Calculated properties

| Formula | Space group | Case | Theory | Result | measured |
|---|---|---|---|---|---|
| Ga5PAs4 | Imm2 | using the In5PAs4 cell parameters | HSE06 | theoretical E_gap 0.00 eV | unstrained Ga5PAs4 (alloy, F-43m): band gap = 1.62 eV (300 K) |
| Ga5N4As | Imm2 | - | optB88-vdW | density of electronic states g(E) within roughly 0.2 eV on either side of the Fermi level 0.062 states/eV per atom | - |